DFT results

Q: What does DFT-LDA give for KVN2 in Fd-3m?
A: The lowest optical-branch frequency at the BZ center (negative for an imaginary mode) is -185.0 cm-1.

Q: What does GGA-PBEsol give for Fe4Co2PdNi in P4mm (+2% uniaxial strain along [110])?
A: The calculated band gap is 0.00 eV.

Q: What does AM05 give for Ti₄VC₂N₃ in #160?
A: The density of states within about 0.2 eV of the Fermi energy is 0.338 states/eV per atom.

Q: What does HSE06 hybrid DFT give for BaPbAs in P21/m?
A: The calculated band gap is 0.00 eV.

Task: estimate the SevenNet-0 (machine-learned potential) result for CoGe₂ in #12 (+1% biaxial strain in the (001) plane).
Answer: mean atomic volume 14.8 Å^3/atom

Task: estimate the r2SCAN meta-GGA result for ordered CsRbTe₀.₅Se₀.₅ in #39.
Answer: D_calc 3.475 g/cm^3, mean nearest-neighbour (NN) spacing 3.596 Å, unit-cell edge length a 12.02 Å, cell length b 12.04 Å and cell parameter along the c axis 16.99 Å

Q: What does MACE-MPA-0 (machine-learned potential) give for HfMnCrO₆ in #149?
A: The single-crystal elastic constant C44 is 113.0 GPa, the Poisson's ratio (Voigt–Reuss–Hill average) is 0.290, the polycrystalline longitudinal sound velocity is 7.016 km s⁻¹, the aggregate shear-wave velocity VS is 3.813 km s⁻¹ and the θD from the mean sound velocity is 573.5 K.

Task: estimate the r2SCAN meta-GGA result for CdAlCl5 in Immm.
Answer: ΔHf -1.40 eV atom⁻¹

Q: What does GGA-PBEsol give for TiMnAs in #189 (spins parallel)?
A: The degree of spin polarisation around EF is 5.26 % and the largest local spin magnetic moment μ_spin is 0.486 μ_B.

Q: What does rVV10 give for C32H16O6 in P21/c (at 3 GPa) (remark: doubtful: the cell isn't fully relaxed)?
A: The mean atomic volume is 8.8 Å^3/atom.
In the lab, C32H16O6 (P21/c) at ambient pressure shows a volume of 10.56 Å³/atom (diffraction).

Task: estimate the PBEsol+DMFT result for Nb5Ni in Cmmm (-2% uniaxial strain along [001]).
Answer: long-time d-shell moment in the paramagnet (maximum over sites) 0.139 μ_B, largest unscreened (instantaneous) d-shell local moment 1.749 μ_B and quasi-particle mass in units of the bare band mass 1.171

Task: estimate the GGA-PBEsol result for Co2Pt in P-3m1 (+2% biaxial strain in the (0001) plane).
Answer: unit-cell edge length a 2.667 Å, cell parameter along the c axis 6.140 Å, D_calc 13.74 g/cm^3, mean nearest-neighbour (NN) spacing 2.480 Å, minimum distance from Co to its nearest neighbors 2.398 Å and longest Co bond length in the first coordination shell 2.667 Å

Task: estimate the GGA-PBEsol result for LiCaFeO₃ in #5 (remark: doubtful: it relaxed to a cell whose proportions differ from the given one's by over 8%).
Answer: electron effective mass 4.43 m₀

Q: What does GGA-PBEsol give for GaBN₂ in #160?
A: The mean atomic volume is 8.6 Å^3/atom.

Task: estimate the TASK result for orthorhombic Sb₂S₃ (+1.5% uniaxial strain along [001]).
Answer: mh* (harmonic average over directions) 0.555 m₀

Task: estimate the MACE-MPA-0 (machine-learned potential) result for In₃Sc₂P₅ in #166.
Answer: K0 86 GPa

Q: What does r²SCAN+rVV10 give for KLiCrO4 in I-4 (-1% biaxial strain in the (001) plane) (remark: doubtful)?
A: The mh* (harmonic average over directions) is 5.442 m₀.

Q: What does GGA-PBEsol give for NaGaCl₃Br in #8 (Cm order with 44% unlike pairs) (remark: doubtful)?
A: The mh* (harmonic average over directions) is 1.986 m₀.

Q: What does r2SCAN meta-GGA give for double perovskite Cs₂NaYbCl₆ (+2.4% biaxial strain in the (001) plane) (remark: 4f levels left out)?
A: The average in-plane stress (σxx + σyy)/2 (tensile > 0) is 1.028 GPa.

Q: What does r2SCAN meta-GGA give for Mn2Fe3Co2 in Cm (+3.6% shear strain between [010] and [001])?
A: The magnetic moment is 2.67 μB/atom.

Task: estimate the HSE06+D3 result for Sc3SbSe2Te4 in Pm.
Answer: calculated direct gap Eg,dir 1.269 eV and median optical transition energy E_med 4.056 eV

Q: What does OFR2 give for ZnTiF₆ in #163?
A: The electron effective mass is 3.79 m₀.

Task: estimate the HSE06 hybrid DFT result for rock-salt PuSb (+0.75% biaxial strain in the (001) plane).
Answer: magnetic moment 2.48 μB/atom
Experiment gives unstrained PuSb (Fm-3m) a saturation moment per atom of 0.34 μB (single crystal, 5 K, SQUID magnetization).

Q: What does r2SCAN meta-GGA give for Pb₃BiO₆ in #148?
A: The ΔHf is -1.11 eV atom⁻¹.